DFT results

ErPdSb in F4̄3m, cubic by OFR2 → single-crystal elastic constant C33 166 GPa, single-crystal elastic constant C44 54.3 GPa, single-crystal elastic constant C66 54.3 GPa
CsCl-type BrTl by optB88-vdW → single-crystal elastic constant C33 41.9 GPa, single-crystal elastic constant C44 9.3 GPa, single-crystal elastic constant C66 9.3 GPa [experiment: C44 = 7.54 GPa (single crystal)]
stibnite-type Bi₂S₃ by HSE06+D3 → single-crystal elastic constant C33 77.8 GPa, single-crystal elastic constant C44 40.3 GPa, single-crystal elastic constant C66 14.9 GPa
Na₃Li(SO₄)₂·6H₂O in R3c, rhombohedral by BLYP → single-crystal elastic constant C33 48.7 GPa, single-crystal elastic constant C44 12.3 GPa, single-crystal elastic constant C66 13.9 GPa
Lu₂O₃ in Ia3̄, cubic by vdW-DF2 → single-crystal elastic constant C33 217 GPa, single-crystal elastic constant C44 74.6 GPa, single-crystal elastic constant C66 74.6 GPa
hcp Ho in P6₃/mmc, hexagonal by r²SCAN+D3 → single-crystal elastic constant C33 90.6 GPa, single-crystal elastic constant C44 29.9 GPa, single-crystal elastic constant C66 29.4 GPa [experiment: C33 = 80.15 GPa (α, hcp, single crystal, 300 K, adiabatic), C44 = 25.9 GPa (hexagonal, single crystal, 298 K)]
B3 BeTe by vdW-DF3-opt2 → single-crystal elastic constant C33 98.1 GPa, single-crystal elastic constant C44 50.3 GPa, single-crystal elastic constant C66 50.3 GPa
B₆Gd in Pm3̄m, cubic by r²SCAN+D3 → single-crystal elastic constant C33 500 GPa, single-crystal elastic constant C44 56.6 GPa, single-crystal elastic constant C66 56.6 GPa [experiment: C44 = 42 GPa (single crystal, 200 K, ultrasonic)]
Be in P6₃/mmc, hexagonal by r²SCAN+D3 → single-crystal elastic constant C33 422 GPa, single-crystal elastic constant C44 182 GPa, single-crystal elastic constant C66 159 GPa [experiment: C33 = 336.4 GPa (single crystal, 298 K, adiabatic), C44 = 165.8 GPa (hexagonal, single crystal, 150 K), C66 = 132.8 GPa (hexagonal, single crystal, 298 K)]
Ga₅Gd₃O₁₂ in Ia3̄d, cubic by BLYP → single-crystal elastic constant C33 232 GPa, single-crystal elastic constant C44 79.2 GPa, single-crystal elastic constant C66 79.2 GPa [experiment: C44 = 89.7 GPa (garnet, single crystal, 298 K)]
ZnTe in F-43m by SCAN → single-crystal elastic constant C33 71.6 GPa, single-crystal elastic constant C44 33.5 GPa, single-crystal elastic constant C66 33.5 GPa [experiment: C44 = 31.15 GPa (cubic, single crystal, 298 K, constant E)]
Tl in P6₃/mmc, hexagonal by optB88-vdW → single-crystal elastic constant C33 50.4 GPa, single-crystal elastic constant C44 7.5 GPa, single-crystal elastic constant C66 3.7 GPa [experiment: C33 = 52.8 GPa (hexagonal, single crystal, 298 K, adiabatic), C44 = 7.2 GPa (hexagonal, single crystal, 298 K), C66 = 2.7 GPa (hexagonal, single crystal, 298 K)]
alpha-B₃BiO₆ in C2, monoclinic by revTPSS → single-crystal elastic constant C33 120 GPa, single-crystal elastic constant C44 6.2 GPa, single-crystal elastic constant C66 65.6 GPa
chalcopyrite CuInSe2 in I-42d by r²SCAN0 → single-crystal elastic constant C33 83.3 GPa, single-crystal elastic constant C44 35.0 GPa, single-crystal elastic constant C66 34.3 GPa
AlZr₃ in Pm3̄m, cubic by PBE0 → single-crystal elastic constant C33 167 GPa, single-crystal elastic constant C44 73.1 GPa, single-crystal elastic constant C66 73.1 GPa
scheelite-type BaMoO4 in I41/a by LDA → single-crystal elastic constant C33 90.7 GPa, single-crystal elastic constant C44 29.4 GPa, single-crystal elastic constant C66 40.8 GPa
rock-salt YSb in Fm-3m by LAK → single-crystal elastic constant C33 138 GPa, single-crystal elastic constant C44 26.5 GPa, single-crystal elastic constant C66 26.5 GPa
CuMnO₂ in C2/m, monoclinic by HSE06 → single-crystal elastic constant C33 384 GPa, single-crystal elastic constant C44 28.1 GPa, single-crystal elastic constant C66 48.5 GPa
tetragonal InSe₂Tl in I4/mcm, tetragonal by PBEsol → single-crystal elastic constant C33 79.1 GPa, single-crystal elastic constant C44 13.1 GPa, single-crystal elastic constant C66 11.9 GPa [experiment: C33 = 83.54 GPa (single crystal, ultrasonic pulse-echo overlap), C44 = 11.88 GPa (single crystal, ultrasonic pulse-echo overlap), C66 = 11.24 GPa (single crystal, ultrasonic pulse-echo overlap)]
rocksalt NTi in Fm3̄m, cubic by HSE06 → single-crystal elastic constant C33 649 GPa, single-crystal elastic constant C44 187 GPa, single-crystal elastic constant C66 187 GPa [experiment: C44 = 170 GPa (cubic)]
delta-CW by BEEF-vdW → single-crystal elastic constant C33 941 GPa, single-crystal elastic constant C44 300 GPa, single-crystal elastic constant C66 235 GPa [experiment: C33 = 972 GPa (single crystal), C44 = 328 GPa (single crystal)]
cubic Hf3N4 in I-43d by revPBE+D3 → single-crystal elastic constant C33 450 GPa, single-crystal elastic constant C44 138 GPa, single-crystal elastic constant C66 138 GPa
B₃Ca₄GdO₁₀ in Cm, monoclinic by HSE06 → single-crystal elastic constant C33 166 GPa, single-crystal elastic constant C44 32.0 GPa, single-crystal elastic constant C66 53.2 GPa
sphalerite-type CdSe by MS2 → single-crystal elastic constant C33 62.6 GPa, single-crystal elastic constant C44 21.7 GPa, single-crystal elastic constant C66 21.7 GPa